Computed values

AlB3P4 [Imm2] was studied in r2SCAN+D3(BJ), where its average volume per atom equals 18.0 Å³ per atom.

Within DFT-PBEsol, IrNi2PdSi4 [Pm] is found to have an average volume per atom of 13.2 Å³ per atom.

Sr3ZnNb2O9 [P-3m1] was studied in MACE-MPA-0+D3(BJ) (machine-learned potential), where its average volume per atom equals 13.2 Å³ per atom.

Within DFT (LDA), MoNbSi8W2 [P2/m] (+0.5% (010) biaxial strain) is found to have an average volume per atom of 13.5 Å³ per atom.

ordered CdS0.2Se0.8 [R3m] was studied in DFT (LDA), where its average volume per atom equals 26.9 Å³ per atom.

Er5Ni2Pr3Sn2 [F-43m] was studied in DFT-PBE, where its average volume per atom equals 26.7 Å³ per atom.

BeCd2SSe2 [Imm2] was studied in DFT-PBE, where its average volume per atom equals 23.7 Å³ per atom.

Experimentally, Pd (Fm-3m) at ambient pressure has a volume of 14.71 Å³/atom (diffraction). Within AM05, hcp Pd [P63/mmc] (at 4.5 GPa) is found to have an average volume per atom of 14.2 Å³ per atom.

Within rev-vdW-DF2, ordered ZrS1.5Te0.5 [P3m1] is found to have an average volume per atom of 24.1 Å³ per atom.

ordered Ge0.5Si0.5P [Cm] was studied in PET-OMat-S (machine-learned potential), where its average volume per atom equals 17.1 Å³ per atom.

In the lab, unstrained CrSi (P213) shows a volume of 12.33 Å³/atom (diffraction). CrSi [P213] (+1% biaxial strain in the (001) plane) was studied in PET-OMAD-S (machine-learned potential), where its average volume per atom equals 11.9 Å³ per atom.

Within DFT (LDA), As3F3Ga2In2 [R3] is found to have an average volume per atom of 21.7 Å³ per atom.